1. Sc3Al2N5 [I4/mmm]: optB86b-vdW volume 10 Å³/atom
2. wurtzite MgTe [P63mc], +1% biaxial strain in the (0001) plane, other dimensions held: PBEsol mean electronic relative permittivity 5.565, long-wavelength refractive index (mean over directions) 2.359, birefringence (extraordinary less ordinary index) 0.024
3. Pd6Si2Ge [P3, no. 143]: PBEsol formation energy -0.7 eV/atom
4. cubic aluminium trifluoride, -3% biaxial strain in (001), no Poisson relaxation: vdW-DF-cx calculated band gap 8.0 eV [observed: unstrained AlF3 (R-3c): band gap = 11.0 eV (approximate value)]
5. Ni3Cu3Sn2 [R3m, no. 160]: revTPSS (remark: doubtful: it includes the strain energy of another functional's geometry) formation energy -0.1 eV/atom
6. In5ScN6 [P31m, no. 157]: r²SCAN hole mass (harmonic mean over directions) 0.423 m_e
7. Ni2GaSb [Pmn21, no. 31]: PBEsol longest distance from Sb to its first shell of neighbours 2.593 Å
8. dhcp aluminium, +3% biaxial strain in (0001), no Poisson relaxation: PET-OMat-S (machine-learned potential) energy relative to the unstrained cell 14.24 meV/atom, mean in-plane stress, positive in tension 4.837 GPa
9. Pb3ZnSeTe3 [R3m, no. 160]: PBE electron effective mass 0.53 m_e
10. Sr2AlBiO6 [P4/mmm, no. 123]: vdW-DF2 (remark: doubtful) density of states within about 0.2 eV of the Fermi level 0.436 states/eV per atom
11. C15 CaNi2: PBE density 5.600 g/cm³, mean distance to the nearest neighbour 2.693 Å, lattice constant a 7.202 Å, mean distance from the Ni site to its 6 nearest neighbours 2.546 Å [observed: a = 7.241 Å (297 K, powder XRD)]
12. CdGa2Bi2 [Cmmm, no. 65]: PBE+D3(BJ) calculated band gap 0.0 eV
13. Hf3ZrCN3 [I4mm, no. 107]: r²SCAN (remark: doubtful: it includes the strain energy of another functional's geometry) formation energy -1.8 eV/atom
14. GeBi2S2Te2, two-dimensional structure, uniaxial strain of +3.2% in the sheet plane, transverse to the shortest primitive vector: PBE calculated band gap 0.7 eV
15. HfZrSn2O8 [Cmm2, no. 35]: PBE0 calculated smallest direct gap 4.854 eV
16. WMoGe2Si2 [Amm2, no. 38], under biaxial strain of +1% in the (001) plane: PBE energy relative to the unstrained cell 3.708 meV/atom, mean in-plane stress, positive in tension 4.074 GPa